DFT results

We ran PET-OMat-S (machine-learned potential) on ReFePd (P3m1, no. 156) (in the unit cell of ReFeNi) (remark: without LO-TO splitting) and found that its top zone-centre optical mode is 328 cm^-1. We ran GFN1-xTB (tight binding) on Al₄PAs₃ (Amm2, no. 38) (remark: without LO-TO splitting) and found that its top zone-centre optical mode is 393 cm^-1. We ran r²SCAN on alpha-PbO2-type germanium dioxide (+1.8% shear, axes [001] and [010]) (remark: without LO-TO splitting) and found that its top zone-centre optical mode is 822 cm^-1. When unstrained GeO2 (rutile-type, P42/mnm) is measured, the highest zone-centre phonon is 873 cm⁻¹ (300 K, micro-Raman spectroscopy). We ran rVV10 on pyrophyllite dehydroxylate (Al₂Si₄O₁₁) (remark: without LO-TO splitting) and found that its top zone-centre optical mode is 1078 cm^-1. When Pb₃ZnS₃Se (P3m1, no. 156) is calculated with LDA (remark: without LO-TO splitting), the top zone-centre optical mode is 306 cm^-1. When calcium titanate (R3̄, no. 148) (in the unit cell of CaZrO₃) is calculated with GGA-PBEsol (remark: without LO-TO splitting), the top zone-centre optical mode is 630 cm^-1. We ran GGA-PBEsol on LiAl2 (Fm-3m) (remark: without LO-TO splitting) and found that its top zone-centre optical mode is 475 cm^-1. When Ba₄SbAs (P4/mmm, no. 123) is calculated with HSE12 (remark: without LO-TO splitting), the top zone-centre optical mode is 126 cm^-1. When indium monosulfide (R3̄m, no. 166) is calculated with rev-vdW-DF2 (remark: without LO-TO splitting), the top zone-centre optical mode is 285 cm^-1. Experimentally, InS (Pnnm) has a highest zone-centre phonon of 317.6 cm⁻¹ (single crystal, 300 K, Raman scattering). When K2GaF5 (P4/mmm) (on the lattice of K2AlF5) is calculated with GGA-PBEsol (remark: without LO-TO splitting), the top zone-centre optical mode is 675 cm^-1. When BeSe (P42/mnm) is calculated with r²SCAN (remark: without LO-TO splitting), the top zone-centre optical mode is 566 cm^-1. As measured, BeSe (F-43m) has a highest zone-centre phonon of 501 cm⁻¹ (film, Raman scattering). We ran GGA-PBEsol on NbPt₂Cu (Pmmm, no. 47) (in the unit cell of WPt₂Cu) (remark: without LO-TO splitting) and found that its top zone-centre optical mode is 242 cm^-1.